r2SCAN gives L12 PdCu$_{3}$ a cell parameter a of 3.671 Å. Measurements on PdCu3 (Pm-3m) find a = 3.7 Å (L1_2 (AuCu3 type), composition approximate).
revPBE+D3 gives BaCuB$_{2}$O$_{5}$ in C2 a cell parameter a of 6.491 Å, a b of 9.230 Å, a c lattice constant of 4.022 Å and a beta of 96.79 °. In experiments on it, a = 6.485, b = 9.165, c = 3.971 Å (on the paper's own axes).
optB88-vdW predicts that Cs2ZnGe3Se8 in P212121 has a cell parameter a of 7.632 Å, a b of 12.498 Å and a c lattice constant of 17.916 Å. In the lab, Cs2ZnGe3Se8 (P212121) shows a = 7.576, b = 12.619, c = 17.654 Å (293 K, diffraction, on the paper's own axes).
BEEF-vdW gives NaH in Fm-3m a cell parameter a of 4.848 Å. Measurements on it find a = 4.89 Å (rock salt).